Crystal	Symmetry	Method	Volume [Å³ per atom]	measured
orthorhombic LaYO3	Pnma	DFT-r2SCAN	15.3	-
GaRhMnV	I-4m2, #119	DFT-r2SCAN	13.7	-
HfEu₂O₄	I4/mmm, #139	r²SCAN+rVV10	14.8	-
griceite (lithium fluoride)	-	DFT-PBEsol	8.1	volume = 8.17 Å³/atom (diffraction)
WVBa₂O₆	Fm-3m, #225	r²SCAN+rVV10	13.0	-
Cu₃CaO₄	Cmmm, #65	r²SCAN+rVV10	11.8	-
K2CrF4	I4/mmm	DFT-r2SCAN	16.2	-
ZnCaGe	P-6m2, #187	DFT-r2SCAN	21.8	-